{"compound": "Ti3Mo", "space_group": "Cmmm", "method": "r²SCAN", "V/N [Å3/atom]": 16}
{"compound": "FrK3F4", "space_group": "Cmmm", "method": "r2SCAN+SOC", "remark": "doubtful", "reciprocal of the direction-averaged inverse hole effective mass [m_e]": 2.737}
{"compound": "HfAu5Al", "space_group": "P4/mmm", "method": "SevenNet-0 (machine-learned potential)", "remark": "doubtful: it relaxed to a cell whose proportions differ from the given one's by over 8%", "lowest q = 0 optical phonon frequency ν_opt (minus sign if imaginary) [cm-1]": 40.86}
{"compound": "WPtMo2S8", "space_group": "P-6m2", "method": "HISS", "calculated energy gap [eV]": 0.0}
{"compound": "Sb2S2Se", "space_group": "R-3m", "system": "(0001)-plane biaxial strain: -0.75%", "method": "LDA", "remark": "doubtful: it relaxed to a cell whose proportions differ from the given one's by over 8%", "energy relative to the unstrained structure [meV per atom]": 0.870, "mean in-plane stress (negative in compression) [GPa]": -0.787}
{"compound": "Cu5Al", "space_group": "F-43m", "method": "LDA", "calculated energy gap [eV]": 0.0}
{"compound": "A15 V3Ga", "system": "lattice fixed to that of V3Al", "method": "MACE-MPA-0 (machine-learned potential)", "remark": "without LO-TO splitting", "maximum zone-center phonon frequency (no LO-TO splitting) [cm-1]": 126}
{"compound": "PbZn3S2Se2", "space_group": "Cmm2", "method": "OFR2", "reciprocal of the direction-averaged inverse hole effective mass [m_e]": 0.766}
{"compound": "Cs2AgInCl6 double perovskite", "method": "HSE06@PBE", "calculated E_g (direct) [eV]": 2.241}
{"compound": "CdZn5Te6", "space_group": "R3m", "method": "LDA", "remark": "doubtful: it includes the strain energy of another functional's geometry", "ΔH_f [eV atom⁻¹]": -0.2}
{"compound": "KPtO6I", "space_group": "P312", "system": "biaxially strained by +1.5% in the (11-20) plane, cell otherwise fixed", "method": "r²SCAN", "energy relative to the unstrained structure [meV per atom]": 2.926, "mean in-plane stress (negative in compression) [GPa]": 1.951}
{"compound": "Ta3Ru2In3", "space_group": "P-62m", "method": "PBEsol+DMFT", "maximum long-time d-shell magnetic moment in the paramagnetic phase [μB]": 0.000, "maximum instantaneous local moment of a d shell [μB]": 1.498, "m*/m_band": 1.044}
{"compound": "SrAuGe", "space_group": "P-6m2", "method": "HSE06", "remark": "doubtful: differences from other cells or methods may come from unequal k-meshes, smearings or other settings; without LO-TO splitting", "maximum zone-center phonon frequency (no LO-TO splitting) [cm-1]": 166}
{"compound": "Hf3NbC4", "space_group": "Pmmm", "method": "PET-OMAD-S (machine-learned potential)", "G_H [GPa]": 164.1, "E_VRH [GPa]": 402.7, "ν_VRH": 0.227, "polycrystalline P-wave velocity [km s⁻¹]": 6.273, "transverse elastic wave velocity in the polycrystal [km s⁻¹]": 3.727, "Θ_D (elastic) [K]": 538.3}
{"compound": "CaCu2SiS2Se2", "space_group": "Fmm2", "method": "PET-OMAD-S (machine-learned potential)", "remark": "without LO-TO splitting", "maximum zone-center phonon frequency (no LO-TO splitting) [cm-1]": 496}
{"compound": "NiAs-type BaO", "space_group": "P63/mmc", "measured": "BaO (cubic, Fm-3m): shear modulus 36 GPa (single crystal, 298 K, Hill average from single-crystal moduli)", "method": "PBEsol", "G_H [GPa]": 30.09, "E_VRH [GPa]": 79.81, "single-crystal elastic constant C11 [GPa]": 115.4, "single-crystal elastic constant C12 [GPa]": 67.42, "single-crystal elastic constant C13 [GPa]": 38.15}
{"compound": "Nb2Pt3", "space_group": "I4/mmm", "method": "PBEsol", "ΔH_f [eV atom⁻¹]": -0.6}
{"compound": "beta-cristobalite-type GeO2", "space_group": "I-42d", "measured": "GeO2 (rutile, P42/mnm): band gap 4.68 eV (10 K, optical absorption)", "method": "HSE06", "calculated energy gap [eV]": 5.9}
{"compound": "Ag5In", "space_group": "R32", "method": "r²SCAN", "ΔH_f [eV atom⁻¹]": 0.0}
{"compound": "Ca2Al2Se5", "space_group": "P-3m1", "method": "SevenNet-l3i5+D3(BJ) (machine-learned potential)", "remark": "without LO-TO splitting", "maximum zone-center phonon frequency (no LO-TO splitting) [cm-1]": 479}
{"compound": "Zr2BiSb", "space_group": "R3m", "system": "uniaxial [0001] strain of -0.75%", "method": "r²SCAN", "mean ε_trans [%]": 0.332}
{"compound": "ordered Hf0.5Ti0.5Al", "space_group": "P4/mmm", "system": "applied [001]–[110] shear of +1.5%", "method": "PET-MAD-S 1.6 (machine-learned potential)", "lowest q = 0 optical phonon frequency ν_opt (minus sign if imaginary) [cm-1]": 201.6}
{"compound": "YAg4Zn2", "space_group": "I4/mmm", "method": "r2SCAN+rVV10", "calculated energy gap [eV]": 0.0}
{"compound": "ordered InAs0.4Sb0.6", "space_group": "Imm2", "system": "(001)-plane biaxial strain: -3%", "method": "PET-OMat-S (machine-learned potential)", "remark": "without LO-TO splitting", "maximum zone-center phonon frequency (no LO-TO splitting) [cm-1]": 205}